DFT results

Calculations on NiAlCrO₄ [P4₁] with r²SCAN+U yield a one-dimensional rms displacement of Ni atoms at 298 K of 0.067 Å, a one-dimensional rms displacement of Al atoms at 298 K of 0.061 Å, a one-dimensional rms displacement of Cr atoms at 298 K of 0.056 Å and a one-dimensional rms displacement of O atoms at 298 K of 0.066 Å.
Calculations on PdAu₂O₄ [P4/ncc] with DFT (r2SCAN) yield a u_rms of Pd along c at 298 K of 0.061 Å, a u_rms,⊥c(Pd, 298 K) of 0.064 Å, a u_rms of Au along c at 298 K of 0.062 Å, a u_rms,⊥c(Au, 298 K) of 0.066 Å, a u_rms of O along c at 298 K of 0.087 Å and a u_rms,⊥c(O, 298 K) of 0.088 Å.
With DFT (r2SCAN), we obtain for RbBO₂ (rubidium metaborate) [R3̄c] a cell volume per atom of 16.1 Å3/atom. As measured, it has a volume of 16.12 Å³/atom (293 K, diffraction).
With r²SCAN+SOC, we obtain for electrons in (H3O)2ZrF6 [C2/c] (remark: The electrons are so heavy that they may hop rather than move in bands, which the calculation assumes) a S at carrier concentration 1e+18 cm⁻³ and T = 300 K of -831 μV K⁻¹, a S at carrier concentration 1e+19 cm⁻³ and T = 300 K of -632 μV K⁻¹, a S at carrier concentration 1e+20 cm⁻³ and T = 300 K of -433 μV K⁻¹ and a S at carrier concentration 1e+21 cm⁻³ and T = 300 K of -229 μV K⁻¹.
With r²SCAN+rVV10, we obtain for BiSbTe [Pnma] a mean Bi on-site force constant of 73 N/m, a mean Sb on-site force constant of 99 N/m and a mean Te on-site force constant of 64 N/m.
Calculations on Ag₂HgGeS₄ [Pc] with DFT (r2SCAN) (remark: signs depend on the cell's orientation) yield an electronic contribution to the electro-optic coefficient r11 of 3.83 pm/V, an electronic contribution to the electro-optic coefficient r21 of -1.51 pm/V, an electronic contribution to the electro-optic coefficient r23 of 3.20 pm/V, an electronic contribution to the electro-optic coefficient r13 of -2.38 pm/V, an electronic contribution to the electro-optic coefficient r62 of -1.44 pm/V and an electronic contribution to the electro-optic coefficient r42 of 3.24 pm/V.
Calculations on RbBaPO₄ (rubidium barium phosphate) [Pnma] (300 K) with DFT (r2SCAN) yield a lattice thermal conductivity (κ_l) along [100] of 1.3 W/m-K, a phonon thermal conductivity along b of 1.2 W/m-K and a lattice thermal conductivity κ_l in the c direction of 1.0 W/m-K.
With r²SCAN+SOC, we obtain for electron carriers in BaLa₂ZnS₅ [I4/mcm] a S at carrier concentration 1e+18 cm⁻³ and T = 900 K of -584 μV K⁻¹, a S at carrier concentration 1e+19 cm⁻³ and T = 900 K of -387 μV K⁻¹, a S at carrier concentration 1e+20 cm⁻³ and T = 900 K of -201 μV K⁻¹ and a S at carrier concentration 1e+21 cm⁻³ and T = 900 K of -53 μV K⁻¹.
With DFT (r2SCAN), we obtain for kesterite-type CZGSe (300 K) a cutoff frequency for 50% of the phonon heat transport of 30 cm^-1 and a cutoff frequency for 90% of the phonon heat transport of 72 cm^-1.
Calculations on electron carriers in TiNiSi-type TiPtGe with HSE06+SOC yield a (S²σ/τ)_max at T = 300 K of 6.8 ×10¹⁰ W/(m K² s), a (S²σ/τ)_max at T = 600 K of 13 ×10¹⁰ W/(m K² s) and a (S²σ/τ)_max at T = 900 K of 14 ×10¹⁰ W/(m K² s).
Calculations on CuHg₂AlSe₄ [I4̄] with r²SCAN+SOC (remark: The undoped crystal's own electrons and holes change the coefficient by 10 μV/K or more up to 10¹⁸ per cm³ at 300 K, up to 10¹⁹ at 600 K and up to 10²⁰ at 900 K, and the second set's often at heavier doping and lower temperature too. Those values, of which some even have their sign reversed, hang on the gap, and on giving electrons and holes the same relaxation time. r2SCAN usually makes a gap too narrow. HSE06 gives these bands a gap of 0.82 eV) yield an intrinsic Seebeck coefficient at 300 K with DOS scattering of -167 μV K⁻¹, an intrinsic Seebeck coefficient at 600 K with DOS scattering of -77 μV K⁻¹ and an intrinsic Seebeck coefficient at 900 K with DOS scattering of -53 μV K⁻¹.
Calculations on Mn(BF₄)F [C2/c] with r²SCAN+U yield a cell volume per atom of 13.1 Å3/atom.